Q: What does r²SCAN give for Hf₃TiN in No. 12?
A: The atomic volume is 17.6 Å^3/atom.

Q: What does r²SCAN give for NaCl-type ZrAs?
A: The atomic volume is 20.3 Å^3/atom.
As measured, ZrAs (P63/mmc) has a volume of 20.16 Å³/atom (diffraction).

Task: estimate the r²SCAN result for Ti3Ta2C4 in P-3m1.
Answer: atomic volume 11.4 Å^3/atom

Q: What does r2SCANh give for AgSbTe in No. 12?
A: The atomic volume is 29.8 Å^3/atom.

Task: estimate the r²SCAN result for CaMgFe₄ in No. 216.
Answer: atomic volume 15.9 Å^3/atom

Q: What does r²SCAN give for Fe₇Co₂ in No. 164?
A: The atomic volume is 11.5 Å^3/atom.

Task: estimate the r2SCAN+rVV10 result for nickelskutterudite (NiAs₃).
Answer: atomic volume 17.9 Å^3/atom

Task: estimate the r²SCAN result for RuNbO₄ in No. 12 (non-spin-polarized).
Answer: atomic volume 11.1 Å^3/atom

Q: What does PBEsol give for CoGa₄Al in No. 140?
A: The atomic volume is 15.2 Å^3/atom.

Q: What does r²SCAN give for Y₃Rh in No. 62?
A: The atomic volume is 27.3 Å^3/atom.

Q: What does r²SCAN give for CaLaCuFeO6 in Pc?
A: The atomic volume is 11.1 Å^3/atom.

Q: What does r²SCAN give for CdInAlS₄ in No. 82?
A: The atomic volume is 24.2 Å^3/atom.

Q: What does r²SCAN give for ZnAlON in Pmc21?
A: The atomic volume is 11.0 Å^3/atom.

Q: What does r2SCAN+U give for ZnMnS2 in P3m1?
A: The atomic volume is 20.9 Å^3/atom.

Q: What does r²SCAN give for IrGe₂ in No. 225?
A: The atomic volume is 17.3 Å^3/atom.

Q: What does r²SCAN give for ordered Mg₀.₇₅Hg₀.₂₅Te in No. 215?
A: The atomic volume is 34.2 Å^3/atom.

Task: estimate the r²SCAN result for Th₄PS₃ in No. 221.
Answer: atomic volume 23.9 Å^3/atom

Task: estimate the r²SCAN result for Mg₂Al in No. 194.
Answer: atomic volume 20.4 Å^3/atom

Task: estimate the r²SCAN result for Ag₂BeSnTe₄ in No. 121.
Answer: atomic volume 30.4 Å^3/atom

Task: estimate the rev-vdW-DF2 result for monoclinic Co₃Se₄.
Answer: atomic volume 15.9 Å^3/atom
Measurements on Co3Se4 (C2/m) find a volume of 16.40 Å³/atom (diffraction).

Task: estimate the r²SCAN result for YNiP2 in I-4m2.
Answer: atomic volume 16.6 Å^3/atom

Q: What does r²SCAN give for Mn₃Ga₂O₈ in No. 12?
A: The atomic volume is 10.6 Å^3/atom.

Task: estimate the r²SCAN result for Ca₂Mn₂C₃ in No. 12.
Answer: atomic volume 13.2 Å^3/atom

Task: estimate the r2SCAN+U result for Ca2ZnMn3Sn2O12 in P42/n.
Answer: atomic volume 10.9 Å^3/atom

Q: What does r²SCAN give for Ca₂SBr₂ in No. 164?
A: The atomic volume is 29.3 Å^3/atom.

Task: estimate the r²SCAN result for V2Ru3In in P-3m1.
Answer: atomic volume 14.4 Å^3/atom

Task: estimate the r²SCAN result for Mn3O4 in I41/amd.
Answer: atomic volume 11.1 Å^3/atom
When Mn3O4 (I41/amd) is measured, the volume is 11.21 Å³/atom (diffraction).

Task: estimate the r2SCAN+U result for Mn₄O(PO₄)₂ in No. 14.
Answer: atomic volume 11.9 Å^3/atom

Task: estimate the PBEsol result for A15 Nb₃Ga.
Answer: atomic volume 16.8 Å^3/atom
When it is measured, the volume is 17.21 Å³/atom (diffraction).

Q: What does HSE06 give for Ba₂MoO₅ in No. 1?
A: The atomic volume is 19.6 Å^3/atom.

Q: What does rev-vdW-DF2 give for brucite Mg(OH)₂ in No. 164?
A: The atomic volume is 8.1 Å^3/atom.
As measured, Mg(OH)2 (P-3m1) has a volume of 8.20 Å³/atom (diffraction).

Q: What does r²SCAN give for CAsON₂S₂F₅ in No. 14?
A: The atomic volume is 14.9 Å^3/atom.
Experimentally, CAsON2S2F5 (P21/c) has a volume of 14.87 Å³/atom (diffraction).